Mn$_4$Si$_7$ in P$\bar{4}$c2, No. 116 by hybrid DFT (HSE06) -> volume 12.4 Å³/atom; vs observed: volume = 12.16 Å³/atom (diffraction)
Ca$_2$SnTe$_3$ in Immm, No. 71 by r2SCAN+rVV10 -> volume 32.3 Å³/atom